Simulation summary

cubic calcium titanate (Pm-3m) by AFQMC => bulk modulus 197 GPa [lab value: CaTiO3 (Pnma): bulk modulus = 175 GPa (ultrasonic interferometry)]
Co2NiSi2 (P3m1) by HSE03 => lowest optical phonon at the zone centre (negative if imaginary) 108.7 cm⁻¹
SrGeF6 (R-3m) by RS-DDH => computed smallest direct gap 11.26 eV
Sn3GeSi6 (R3m), +2.25% shear strain between [0001] and [11-20] by HSEsol => computed smallest direct gap 0.478 eV, energy relative to the unstrained cell 1.717 meV/atom, shear stress 1.019 GPa
GaNi2Pd (P4/mmm) by AM05 => volume 12 Å³/atom
PdNi5B6 (Cm) by HSE06 => formation energy -0.1 eV/atom
hcp ruthenium (P6_3/mmc), -1% uniaxial strain along [1-100] by HSE06 => computed band gap 0.0 eV [lab value: unstrained Ru (P63/mmc): band gap = 0 eV (a metal, no gap)]
Mg3Hg2O5 (C2/m) by PET-OMat-S (machine-learned potential) (remark: without LO-TO splitting) => highest zone-center phonon 496 cm-1
SnAl2SrO6 (R3) by PBEsol => volume 11 Å³/atom
GaScY (P4/nmm) by HSEsol => elastic constant C33 149.6 GPa, elastic constant C44 46.49 GPa, Poisson's ratio (Hill average) 0.248, longitudinal speed of sound in a polycrystal 5.129 km/s, transverse speed of sound in a polycrystal 2.970 km/s, elastic Debye temperature 342.3 K
Si2CGe (P-4m2), -0.5% uniaxial strain along [100] by PBEsol => density of states within about 0.2 eV of the Fermi level 0.127 states/eV per atom, energy relative to the unstrained cell 0.084 meV/atom, uniaxial stress, positive in tension -0.434 GPa
InAg5 (P-62m) by PET-OMAD-S (machine-learned potential) => shear modulus (Hill average) 28.04 GPa, Young's modulus (Hill average) 77.28 GPa, elastic constant C11 143.7 GPa, elastic constant C12 96.42 GPa, elastic constant C13 77.12 GPa, elastic constant C33 161.0 GPa
MoP (P-6m2) by vdW-DF-cx (remark: without LO-TO splitting) => highest zone-center phonon 413 cm-1 [lab value: highest zone-centre phonon = 409 cm⁻¹ (single crystal, Raman at room temperature)]
Al5AuZr (P4/mmm) by PBEsol (remark: without LO-TO splitting) => highest zone-center phonon 316 cm-1
Cd3MgSTe3 (P3m1) by MACE-MPA-0 (machine-learned potential) => volume 33 Å³/atom
BaSrLaRuO6 (R3), +3% uniaxial strain along [11-20] by MACE-MPA-0 (machine-learned potential) (remark: not the ground state) => volume 16 Å³/atom